DFT results

La4TlNiO8 (Cmmm) | PBE+U | cell parameter a 5.933 Å | b-axis lattice constant 12.59 Å | c-axis lattice parameter 5.904 Å
Mo₂SSeTe₂ (P3m1), (0001) biaxial strain, ε = -2% | r²SCAN+rVV10 | cell parameter a 3.317 Å | c-axis lattice parameter 13.62 Å | density ρ 7.143 g/cc | mean nearest-neighbour (NN) spacing 2.578 Å | shortest Se–neighbor distance in the first coordination shell 2.541 Å | largest Se–ligand distance in the first coordination shell 2.541 Å
VNbTi₂Si₄ (Pmmm), P = 2.5 GPa | DFT (r2SCAN) | cell parameter a 3.500 Å | b-axis lattice constant 4.324 Å | c-axis lattice parameter 7.491 Å | density ρ 5.156 g/cc | mean nearest-neighbour (NN) spacing 2.553 Å | average of the 12 shortest interatomic distances from the V site 2.732 Å
Mo₃SnS₅Se₃ (P3m1) | PBE+D3(BJ) | cell parameter a 3.308 Å | c-axis lattice parameter 24.39 Å | density ρ 5.776 g/cc | mean nearest-neighbour (NN) spacing 2.491 Å | shortest Se–neighbor distance in the first coordination shell 2.533 Å | largest Se–ligand distance in the first coordination shell 2.542 Å
NaBrF (I4/mmm), P = 4.5 GPa | DFT (LDA) | cell parameter a 3.285 Å | c-axis lattice parameter 17.94 Å | density ρ 4.183 g/cc | mean nearest-neighbour (NN) spacing 2.223 Å | shortest Br–neighbor distance in the first coordination shell 2.324 Å | largest Br–ligand distance in the first coordination shell 2.361 Å
Mg₂GeSiN₄ (P2₁), (010) biaxial strain, ε = +0.5% | DFT-PBEsol | cell parameter a 5.417 Å | b-axis lattice constant 5.057 Å | c-axis lattice parameter 6.583 Å | density ρ 3.782 g/cc | mean nearest-neighbour (NN) spacing 1.857 Å | shortest Si–neighbor distance in the first coordination shell 1.749 Å
BaNi₂GeSi (I4mm) | DFT-PBE | cell parameter a 4.177 Å | c-axis lattice parameter 11.61 Å | density ρ 5.825 g/cc | mean nearest-neighbour (NN) spacing 2.540 Å
ilmenite-type NiTiO₃, ε_[11̄00] = -1.2%, uniaxial | DFT-PBE | cell parameter a 5.026 Å | c-axis lattice parameter 13.87 Å | density ρ 5.033 g/cc | mean nearest-neighbour (NN) spacing 1.913 Å | shortest Ni–neighbor distance in the first coordination shell 2.044 Å | largest Ni–ligand distance in the first coordination shell 2.099 Å; vs measured: unstrained NiTiO3 (hexagonal, R-3): density 5 g/cm³ (298 K); unstrained NiTiO3 (R-3): a = 5.03, c = 13.784 Å (295 K, powder X-ray diffraction)
BiSbTe₃ (C2/m) | PBE+D3(BJ) | cell parameter a 15.42 Å | b-axis lattice constant 4.283 Å | c-axis lattice parameter 9.634 Å | density ρ 7.467 g/cc | mean nearest-neighbour (NN) spacing 2.950 Å | lattice parameter β (conventional cell) 94.13 degrees
ordered NiGe₀.₂₅Si₀.₇₅ (Pm) | DFT-PBEsol | cell parameter a 5.193 Å | b-axis lattice constant 3.336 Å | c-axis lattice parameter 5.609 Å | density ρ 6.692 g/cc | mean nearest-neighbour (NN) spacing 2.280 Å | lattice parameter β (conventional cell) 90.08 degrees
YSc₂In₂N₅ (R3̄m) | DFT-PBEsol | cell parameter a 3.297 Å | c-axis lattice parameter 39.34 Å | density ρ 6.436 g/cc | mean nearest-neighbour (NN) spacing 2.299 Å | shortest Y–neighbor distance in the first coordination shell 2.345 Å | largest Y–ligand distance in the first coordination shell 2.345 Å
TiRuO₄ (Cmmm) | DFT-PBE | cell parameter a 6.547 Å | b-axis lattice constant 6.662 Å | c-axis lattice parameter 2.968 Å | density ρ 5.463 g/cc | mean nearest-neighbour (NN) spacing 1.972 Å | shortest O–neighbor distance in the first coordination shell 1.955 Å
InGaPAs (P3m1) | DFT-PBE | cell parameter a 4.129 Å | c-axis lattice parameter 6.797 Å | density ρ 4.806 g/cc | mean nearest-neighbour (NN) spacing 2.465 Å | shortest In–neighbor distance in the first coordination shell 2.552 Å | largest In–ligand distance in the first coordination shell 2.676 Å
CuBiO₂ (P3m1) | DFT-PBE | cell parameter a 3.981 Å | c-axis lattice parameter 4.878 Å | density ρ 7.552 g/cc | mean nearest-neighbour (NN) spacing 2.125 Å | shortest Cu–neighbor distance in the first coordination shell 2.116 Å | largest Cu–ligand distance in the first coordination shell 2.338 Å
δ′-NbN, (0001) biaxial strain, ε = +1% | DFT (r2SCAN) | cell parameter a 2.999 Å | c-axis lattice parameter 5.554 Å | density ρ 8.208 g/cc | mean nearest-neighbour (NN) spacing 2.219 Å | shortest N–neighbor distance in the first coordination shell 2.219 Å | largest N–ligand distance in the first coordination shell 2.219 Å; vs measured: unstrained NbN (phase not stated): density 8.4 g/cm³ (298 K); unstrained NbN (δ (NbN II), hexagonal, P63/mmc): a = 2.968, c = 5.535 Å (X-ray powder diffraction)
Cd₃MnTe₄ (Pmm2), (001) biaxial strain, ε = +1.5% | DFT (r2SCAN) | cell parameter a 4.664 Å | b-axis lattice constant 9.335 Å | c-axis lattice parameter 6.353 Å | density ρ 5.418 g/cc | mean nearest-neighbour (NN) spacing 2.797 Å | shortest Te–neighbor distance in the first coordination shell 2.749 Å
YCd3 (Fm-3m) | DFT (r2SCAN) | cell parameter a 7.131 Å | density ρ 7.807 g/cc | mean nearest-neighbour (NN) spacing 3.088 Å | shortest Y–neighbor distance in the first coordination shell 3.088 Å | largest Y–ligand distance in the first coordination shell 3.088 Å; vs measured: a = 7.412 Å (diffraction)
AgCu₁₁Al₄ (P4̄m2), (001) biaxial strain, ε = +1.5% | DFT-PBE | cell parameter a 3.745 Å | c-axis lattice parameter 14.91 Å | density ρ 7.263 g/cc | mean nearest-neighbour (NN) spacing 2.612 Å | shortest Cu–neighbor distance in the first coordination shell 2.604 Å | largest Cu–ligand distance in the first coordination shell 2.745 Å
Mg4SnSiO8 (P2/m), at 3 GPa | DFT-PBE | cell parameter a 5.095 Å | b-axis lattice constant 2.958 Å | c-axis lattice parameter 9.356 Å | density ρ 4.387 g/cc | mean nearest-neighbour (NN) spacing 1.945 Å | shortest Mg–neighbor distance in the first coordination shell 1.971 Å
Ag₂Cd (Immm), (001) biaxial strain, ε = -2.4% | DFT-PBE | cell parameter a 2.975 Å | b-axis lattice constant 4.042 Å | c-axis lattice parameter 9.257 Å | density ρ 9.791 g/cc | mean nearest-neighbour (NN) spacing 2.937 Å | shortest Cd–neighbor distance in the first coordination shell 2.954 Å
Pb2SbNbO6 (Amm2), +2.4% biaxial strain in the (001) plane | DFT-PBEsol | cell parameter a 8.279 Å | b-axis lattice constant 6.260 Å | c-axis lattice parameter 6.058 Å | density ρ 7.670 g/cc | mean nearest-neighbour (NN) spacing 2.055 Å | shortest Nb–neighbor distance in the first coordination shell 1.848 Å
InLiH₂F₂ (R3m), P = 6 GPa | DFT-PBEsol | cell parameter a 3.806 Å | c-axis lattice parameter 14.23 Å | density ρ 4.514 g/cc | mean nearest-neighbour (NN) spacing 1.864 Å | shortest In–neighbor distance in the first coordination shell 1.730 Å | largest In–ligand distance in the first coordination shell 1.730 Å
Hg₂AsF (R3m) | DFT-PBE | cell parameter a 4.471 Å | c-axis lattice parameter 18.59 Å | density ρ 7.664 g/cc | mean nearest-neighbour (NN) spacing 2.545 Å | shortest As–neighbor distance in the first coordination shell 2.570 Å | largest As–ligand distance in the first coordination shell 2.602 Å
Nb3W3C5 (Cm), -1.6% biaxial strain in the (001) plane | DFT (r2SCAN) | cell parameter a 5.316 Å | b-axis lattice constant 9.273 Å | c-axis lattice parameter 5.431 Å | density ρ 11.72 g/cc | mean nearest-neighbour (NN) spacing 2.116 Å | shortest Nb–neighbor distance in the first coordination shell 2.109 Å